Calculated properties

crystal; symmetry; system; functional; remark; result; observed
In4Al2As3Sb3; C2; -; PBEsol; -; energy of formation -0.17 eV/atom; -
double perovskite Ba2MnMoO6; Fm-3m; -; PBE+U; -; lattice constant a 8.271 Å; a = 8.163 Å (1.5 K, high-resolution neutron powder diffraction)
Cd2ZnSe3; I-4m2; -; PBE; -; volume 27.6 Å³/atom; -
Ti3Mo3Si5; Cm; at 6 GPa; PBEsol; -; "density 5.838 g/cm³; mean distance to the nearest neighbour 2.398 Å; shortest distance from Mo to its first shell of neighbours 2.312 Å; longest distance from Mo to its first shell of neighbours 2.758 Å; change in volume -11.80 %"; -
MgSnO2; P4mm; -; LDA; doubtful: it includes the strain energy of another functional's geometry; energy of formation -2.02 eV/atom; -
NbMo2ReS8; P3m1; -; rev-vdW-DF2; -; "lattice constant a 3.221 Å; lattice constant c 24.13 Å; density 5.572 g/cm³; mean distance to the nearest neighbour 2.423 Å; shortest distance from Re to its first shell of neighbours 2.391 Å; longest distance from Re to its first shell of neighbours 2.403 Å"; -
Al2CO; P-6m2; at 9 GPa; LDA; -; volume 9.7 Å³/atom; -
nickel titanium; P4/nmm; -; PBEsol; -; volume 13.1 Å³/atom; TiNi (P21/m): volume 13.70 Å³/atom (diffraction)
AuAlTe2; I4/mcm; -; PET-MAD-S 1.6 (machine-learned potential); -; volume 25.8 Å³/atom; -
ordered Ga0.125Al0.875N; Pmm2; +1.5% uniaxial strain along [001]; PBEsol; -; mean electron mass 0.37 m_e; -
Na6AsPO8; P23; -; SevenNet-0 (machine-learned potential); -; volume 14.0 Å³/atom; -
protactinium(IV) chloride; I4_1/amd; on the lattice of PaBr4; r²SCANh+D4; -; largest spin moment on one atom 0.943 μB; -
CuS; P63mc; at 12 GPa; PBEsol; -; density of states within about 0.2 eV of the Fermi level 0.620 states/eV per atom; -
HfNbTiN3; Imm2; -; PET-OMat-S (machine-learned potential); -; energy of formation -1.52 eV/atom; -
carborundum; Imm2; -; PBE; -; volume 11.4 Å³/atom; SiC (R3m): volume 10.35 Å³/atom (diffraction)
MoRuSi; P-62m; -; PBEsol; -; volume 13.8 Å³/atom; -
ordered CdTe0.75Se0.25; R3m; -; PET-OMat-S (machine-learned potential); -; "elastic constant C44 13.43 GPa; Poisson's ratio (Hill average) 0.336; longitudinal speed of sound in a polycrystal 2.897 km/s; transverse speed of sound in a polycrystal 1.438 km/s; elastic Debye temperature 158.4 K"; -
Co7Ge4; P-6m2; +1% biaxial strain in the (0001) plane; SevenNet-0 (machine-learned potential); -; "energy relative to the unstrained cell 2.119 meV/atom; mean in-plane stress, positive in tension 2.727 GPa"; -
InGaAsSb; Pmm2; -; PBE; -; energy of formation -0.18 eV/atom; -
KTaSe3; Pm-3m; -; PW91; -; density of states within about 0.2 eV of the Fermi level 0.429 states/eV per atom; -
Ga6N5P; P-6m2; -; PBE+D3(BJ); -; volume 16.9 Å³/atom; -
MgCd2SSe2; P-3m1; -; r²SCANh; -; calculated smallest direct gap 2.144 eV; -
Mg6LuSc; P-6m2; +5.4% shear strain between [11-20] and [0001]; PBEsol; -; "mean distance to the nearest neighbour 3.075 Å; shortest distance from Mg to its first shell of neighbours 3.059 Å; longest distance from Mg to its first shell of neighbours 3.262 Å"; -
W4Se7Te; P3m1; -; PET-MAD-S 1.6+D3(BJ) (machine-learned potential); -; volume 21.3 Å³/atom; -